We ran PBE on the (110) surface of β-Y2Si2O7 [C2/m] (10.7 Å film) and found that its VBM depth below vacuum is 6.31 eV. When a 2D form of MgPb₃O₄ [I4mm, no. 107] (2-layer-thick film) is calculated with LDA (remark: doubtful), the VBM depth below vacuum is 4.72 eV. We ran PBEsol on the (112̄0) face of α-germanium monotelluride [R3m, no. 160] (6.2 Å thick) and found that its VBM depth below vacuum is 4.77 eV. We ran PBEsol+D3(BJ) on a 2D form of Sn₂GeSe₆ [C2/m, no. 12] (2-layer-thick film) and found that its VBM depth below vacuum is 5.77 eV. We ran PBEsol on the (100) face of YSc₂In₃N₆ [C2/m, no. 12] (7.0 Å thick) and found that its VBM depth below vacuum is 4.33 eV. When the (112̄0) face of Cu₂InAlO₄ [R3̄m, no. 166] (7.7 Å thick) is calculated with RPBE+D3, the VBM depth below vacuum is 4.26 eV. When a (001) film of ZnF2 (about 8 Å thick, with Mg for the outermost Zn) is calculated with LDA, the VBM depth below vacuum is 7.49 eV. We ran PW91 on the (100) face of lithium orthothiophosphate (Li₃PS₄) [I4̄2m, no. 121] (5.5 Å thick) and found that its VBM depth below vacuum is 5.45 eV. When the (110) face of zinc-blende titanium monocarbide [F4̄3m, no. 216] (6.7 Å thick) is calculated with PBE, the VBM depth below vacuum is 3.73 eV. We ran r2SCAN on a slab model of the (111) surface of calcium fluoride (CaF₂) (about 13 Å thick, with bromine in place of the outermost fluorine) and found that its VBM depth below vacuum is 7.91 eV. We ran PBEsol on a neutral V_{S} center (next to 2 Bi and 4 Sb) in a sheet of BiSbSTe₂ (20-site supercell) and found that its VBM depth below vacuum is 4.39 eV. When a 2D form of 4H-tin(IV) sulfide (4-layer-thick film) is calculated with PBE+D3(BJ) (remark: doubtful), the VBM depth below vacuum is 6.60 eV. Experimentally, SnS2 (P-3m1) has an ionisation energy of 6.44 eV (single crystal, 300 K, slight surface contamination, possible band bending, XPS). When the (110) face of disilicon dinitride oxide (Si₂N₂O) [Cmc2₁, no. 36] (9.4 Å thick) is calculated with PBEsol, the VBM depth below vacuum is 6.74 eV. We ran LDA on the (10-10) surface of 4H-SiC [P63mc] (8.0 Å film, hydrogen-capped) and found that its VBM depth below vacuum is 5.20 eV. We ran PBE on a 2D form of PbSnCl₄ and found that its VBM depth below vacuum is 6.84 eV. When the (100) face of Cd₅S₂Se₂Te [I4̄m2, no. 119] (8.6 Å thick) is calculated with r2SCAN+rVV10, the VBM depth below vacuum is 5.66 eV. We ran LDA on a 2D form of ordered PtS₀.₅Se₁.₅ (remark: doubtful) and found that its VBM depth below vacuum is 6.17 eV. When the (112̄0) face of Ge₅Si [P3m1, no. 156] (H-terminated 8.1 Å slab) is calculated with HSE06@PBE, the VBM depth below vacuum is 4.88 eV. We ran PBE+D3(BJ) on a 2D form of BiSb₃Te₆ [Cm, no. 8] (2-layer-thick film) and found that its VBM depth below vacuum is 4.72 eV. When a 2D form of BiSb₃Te₃Se₃ is calculated with PBEsol, the VBM depth below vacuum is 5.08 eV. When the (100) face of lanthanum copper oxysulfide (LaCuOS) [P4/nmm, no. 129] (5.9 Å thick) is calculated with PBEsol, the VBM depth below vacuum is 3.65 eV. We ran SCAN on a 2D form of In₅GaSe₆ (remark: doubtful) and found that its VBM depth below vacuum is 6.14 eV. We ran PW91 on the (100) face of zirconium dioxide (ZrO₂) [P4₂/nmc, no. 137] (9.1 Å thick) and found that its VBM depth below vacuum is 5.14 eV. When the (101̄0) face of alpha-gallium(III) nitride (13.9 Å thick) is calculated with revPBE, the VBM depth below vacuum is 5.42 eV. Measurements on GaN (P63mc) find an ionisation energy of 7.5 eV (p-type; sum of electron affinity and band gap). When the (110) surface of Sc2InN3 [I4/mmm] (6.8 Å film) is calculated with LDA, the VBM depth below vacuum is 4.40 eV. When the (001) face of PbWS₄ [I4₁/a, no. 88] (7.8 Å thick) is calculated with LDA, the VBM depth below vacuum is 6.05 eV. We ran revPBE on the (001) surface of Sc2TaNbO8 [Immm] (6.8 Å film) and found that its VBM depth below vacuum is 6.66 eV. We ran HSE06@PBE on a 2D form of orthorhombic tin monoselenide [Pnma, no. 62] (1 monolayer) and found that its VBM depth below vacuum is 4.56 eV. As measured, SnSe (orthorhombic (GeS-type, Pnma)) has an ionisation energy of 4.92 eV ((100) face, XPS secondary cut-off). When the (010) face of ordered Si₀.₅Ge₀.₅ [C2/c, no. 15] (H-terminated 11.8 Å slab) is calculated with r2SCAN, the VBM depth below vacuum is 4.62 eV. When the (100) face of InAl₂Sb₃ [Imm2, no. 44] (8.9 Å thick) is calculated with r2SCAN+D3(BJ), the VBM depth below vacuum is 5.01 eV. We ran PBEsol+D3(BJ) on the (112̄0) face of K₄ZnAs₂ [R3̄m, no. 166] (5.7 Å thick) and found that its VBM depth below vacuum is 1.59 eV. When the (112̄0) face of Tl₂VCS [P6̄m2, no. 187] (3.5 Å thick) is calculated with PBEsol, the VBM depth below vacuum is 3.60 eV.